[GFN1-xTB (tight binding)] PbSi5C6 (P3m1) (remark: without LO-TO splitting): highest zone-center phonon = 871 cm-1
[MACE-MPA-0 (machine-learned potential)] 4H-germanium carbide, -1% biaxial strain in the (0001) plane (remark: without LO-TO splitting): highest zone-center phonon = 696 cm-1
[DFT-PBEsol] GeSe (germanium selenide), nanosheet, +1% biaxial strain in its plane (remark: without LO-TO splitting): highest zone-center phonon = 241 cm-1
[DFT-PBEsol] TiSi (titanium monosilicide) (Cmmm), +1.2% biaxial strain in the (100) plane (remark: without LO-TO splitting): highest zone-center phonon = 354 cm-1
[DFT-r2SCAN] MgLi2 (Fd-3m), +1% biaxial strain in the (001) plane (remark: without LO-TO splitting): highest zone-center phonon = 495 cm-1
[DFT-PBEsol] Th2Ag (I4/mcm), on the lattice of Th2In (remark: without LO-TO splitting): highest zone-center phonon = 125 cm-1
[DFT-PBE] WN2 (tungsten dinitride) (P63/mmc), +1.2% uniaxial strain along [0001] (remark: without LO-TO splitting): highest zone-center phonon = 1048 cm-1
[DFT-PBE] Ba2AlTaO6 (barium aluminum tantalate) (Fm-3m) (remark: without LO-TO splitting): highest zone-center phonon = 751 cm-1
[MACE-MPA-0 (machine-learned potential)] Al2NP (P-4m2) (remark: without LO-TO splitting): highest zone-center phonon = 532 cm-1
[PET-MAD-S 1.6+D3(BJ) (machine-learned potential)] Ga4TeSeS2 (P3m1), -3% biaxial strain in the (0001) plane, other dimensions held (remark: without LO-TO splitting): highest zone-center phonon = 357 cm-1
[DFT-PBE] Ba2ScBiO6 (P4/mmm) (remark: without LO-TO splitting): highest zone-center phonon = 576 cm-1
[PBE+D4] rock-salt AgF (Fm-3m) (remark: doubtful; without LO-TO splitting): highest zone-center phonon = 175 cm-1 [experiment: zone-centre TO phonon = 176 cm⁻¹ (low temperature)]
[DFT-PBE] TiHfCN (P4/mmm) (remark: without LO-TO splitting): highest zone-center phonon = 598 cm-1
[vdW-DF-C09] BiSb (R3m) (remark: without LO-TO splitting): highest zone-center phonon = 121 cm-1
[Stillinger-Weber (force field)] ordered Hg0.5Zn0.5Te (R3m), +3.6% biaxial strain in the (11-20) plane, other dimensions held (remark: without LO-TO splitting): highest zone-center phonon = 249 cm-1
[DFT-PBE] HfTiZr2Se8 (I-42m) (remark: without LO-TO splitting): highest zone-center phonon = 274 cm-1
[Stillinger-Weber (force field)] ordered Hg0.5Zn0.5S (P3m1) (remark: without LO-TO splitting): highest zone-center phonon = 450 cm-1
[DFT-PBEsol] HfNbNi2 (P4/mmm), at 3 GPa (remark: without LO-TO splitting): highest zone-center phonon = 205 cm-1
[DFT-PBE] ordered In0.5Al0.5Te (R-3m) (remark: without LO-TO splitting): highest zone-center phonon = 255 cm-1
[DFT-PBEsol] Sn3SSe2 (P-3m1) (remark: without LO-TO splitting): highest zone-center phonon = 200 cm-1
[DFT (LDA)] Sb2Te3 (antimony telluride) (R-3m) (remark: without LO-TO splitting): highest zone-center phonon = 168 cm-1 [experiment: highest zone-centre phonon = 166.4 cm⁻¹ (Raman)]
[GFN1-xTB (tight binding)] Al3P2As (Pmm2) (remark: without LO-TO splitting): highest zone-center phonon = 416 cm-1
[DFT-PBEsol] BaH2 (barium hydride) (Pnma), +1.2% uniaxial strain along [100] (remark: without LO-TO splitting): highest zone-center phonon = 968 cm-1
[SevenNet-0 (machine-learned potential)] Fe2CoNi5 (Pmmm) (remark: without LO-TO splitting): highest zone-center phonon = 282 cm-1